DFT results

rev-vdW-DF2 predicts that ordered W0.5Mo0.5STe [P-3m1] has a ΔH_f of -0.50 eV/atom. r2SCAN+SOC predicts that ScZr7 [Immm] (remark: doubtful: it includes the strain energy of another functional's geometry) has a ΔH_f of -0.01 eV/atom. rVV10 gives Hf4Ni4Bi3Sb [Fmm2] a ΔH_f of -0.36 eV/atom. PET-OMat-S (machine-learned potential) predicts that YScSe2 [R3m] has a ΔH_f of -1.69 eV/atom. vdW-DF-cx predicts that ordered Cd0.5Hg0.375Zn0.125S [Pm] (remark: doubtful: it includes the strain energy of another functional's geometry) has a ΔH_f of -0.60 eV/atom. SCAN+rVV10 gives FeCr2S4 [C2/m] (remark: doubtful: it includes the strain energy of another functional's geometry) a ΔH_f of -0.60 eV/atom. Measurements on FeCr2S4 (Fd-3m) find a formation enthalpy of -488 kJ/mol (at 298 K, by galvanic cell measurements). MACE-MPA-0 (machine-learned potential) gives MoPd4 [R-3m] a ΔH_f of -0.04 eV/atom. r2SCAN predicts that Ag2Cu3F8 [C2/m] has a ΔH_f of -1.57 eV/atom. rev-vdW-DF2 gives Sc4Te3SeCl4 [Fmm2] a ΔH_f of -1.75 eV/atom. MACE-MPA-0 (machine-learned potential) predicts that RhMn3Te8 [R-3m] (remark: doubtful: it includes the strain energy of another functional's geometry) has a ΔH_f of -0.30 eV/atom. PBEsol predicts that Sc4CoSb [C2/c] has a ΔH_f of -0.53 eV/atom. r2SCAN gives Ti5Re3 [Pmm2] a ΔH_f of -0.26 eV/atom.